DFT results

- TiW2Nb2C5 [P3m1]: DFT (PBEsol) (remark: without LO-TO splitting) highest optical phonon frequency at Γ 723 cm^-1
- Al2Co3W [P4/mmm]: DFT (PBEsol) (remark: without LO-TO splitting) highest optical phonon frequency at Γ 392 cm^-1
- ScAgZnSn [Pmmm]: HSE06 hybrid DFT (remark: without LO-TO splitting) highest optical phonon frequency at Γ 238 cm^-1
- ordered Si0.5Sn0.5 [Cm], pressure: 6 GPa: DFT-LDA (remark: without LO-TO splitting) highest optical phonon frequency at Γ 506 cm^-1
- ZrTeS4 [P2/m], +3.6% shear deformation between [100] and [010]: r²SCAN+D3(BJ) (remark: without LO-TO splitting) highest optical phonon frequency at Γ 318 cm^-1
- ScGaLi2O4 [P2/m]: r²SCAN+D3(BJ) (remark: without LO-TO splitting) highest optical phonon frequency at Γ 612 cm^-1
- TaC [Cmcm]: HSE06 hybrid DFT (remark: without LO-TO splitting) highest optical phonon frequency at Γ 629 cm^-1
- CuPd3 [P6_3/mmc]: PET-MAD-S 1.6 (machine-learned potential) (remark: without LO-TO splitting) highest optical phonon frequency at Γ 242 cm^-1
- FeN4 [P-1], -3% biaxial strain in the (001) plane, other dimensions held: PET-OMat-S (machine-learned potential) (remark: without LO-TO splitting) highest optical phonon frequency at Γ 1229 cm^-1
- ordered BeSiP1.5Sb0.5 [C2]: r2SCAN meta-GGA (remark: without LO-TO splitting) highest optical phonon frequency at Γ 572 cm^-1
- ordered ZnSn0.5Si0.5O3 [R3], (11-20) biaxial strain, ε∥ = +3.6%, ε⊥ = 0: DFT (PBEsol) (remark: without LO-TO splitting) highest optical phonon frequency at Γ 666 cm^-1
- ordered In0.5Ga0.5As0.25Sb0.75 [Pmm2], (100)-plane biaxial strain: +2%: DFT (PBEsol) (remark: without LO-TO splitting) highest optical phonon frequency at Γ 215 cm^-1
- ordered Mg0.25Zn0.75Se0.75Te0.25 [P3m1], (11-20)-plane biaxial strain: +0.5%: r2SCAN meta-GGA (remark: without LO-TO splitting) highest optical phonon frequency at Γ 303 cm^-1
- Mo3S4Se2 [P3m1], at the lattice parameters of Zr3S4Se2: rVV10 (remark: without LO-TO splitting) highest optical phonon frequency at Γ 276 cm^-1
- BeTe [F-43m], +2.25% shear deformation between [110] and [001]: DFT (PBEsol) (remark: without LO-TO splitting) highest optical phonon frequency at Γ 478 cm^-1 [measured: BeTe (F-43m): highest zone-centre phonon 461 cm⁻¹ (film, Raman scattering)]
- Cr2Se3 [R-3c]: DFT (PBEsol) (remark: without LO-TO splitting) highest optical phonon frequency at Γ 275 cm^-1
- Sn5GeSe6 [C2/m]: PET-MAD-S 1.6 (machine-learned potential) (remark: without LO-TO splitting) highest optical phonon frequency at Γ 145 cm^-1
- CdAg2GeS4 [I-42m]: PET-MAD-S 1.6+D3(BJ) (machine-learned potential) (remark: without LO-TO splitting) highest optical phonon frequency at Γ 367 cm^-1
- rock-salt GaTe, +6.75% shear deformation between [001] and [110]: r2SCAN meta-GGA (remark: without LO-TO splitting) highest optical phonon frequency at Γ 83 cm^-1 [measured: unstrained GaTe (C2/m): highest zone-centre phonon 284 cm⁻¹ (Raman scattering)]
- GaAl2CuLa [I4mm], (001)-plane biaxial strain: -3%: HSE06 hybrid DFT (remark: without LO-TO splitting) highest optical phonon frequency at Γ 292 cm^-1
- N [P6_3/mmc], under uniaxial strain of +3% in the [11-20] direction: HSE06+D3 (remark: without LO-TO splitting) highest optical phonon frequency at Γ 2556 cm^-1 [measured: unstrained N2 (Pa-3): highest zone-centre phonon 2328 cm⁻¹ (Raman)]
- MoC [Cmcm], pressure: 12 GPa: PET-OMAD-S (machine-learned potential) (remark: without LO-TO splitting) highest optical phonon frequency at Γ 590 cm^-1
- LuLaSi2O7 [C2]: MACE-MPA-0 (machine-learned potential) (remark: without LO-TO splitting) highest optical phonon frequency at Γ 967 cm^-1
- HfZrSi2O8 [I-4], +2.4% biaxial strain in the (001) plane: DFT (PBEsol) (remark: without LO-TO splitting) highest optical phonon frequency at Γ 827 cm^-1 [measured: unstrained HfZrSi2O8 (alloy, I41/amd): highest zone-centre phonon 1014 cm⁻¹ (Raman spectroscopy)]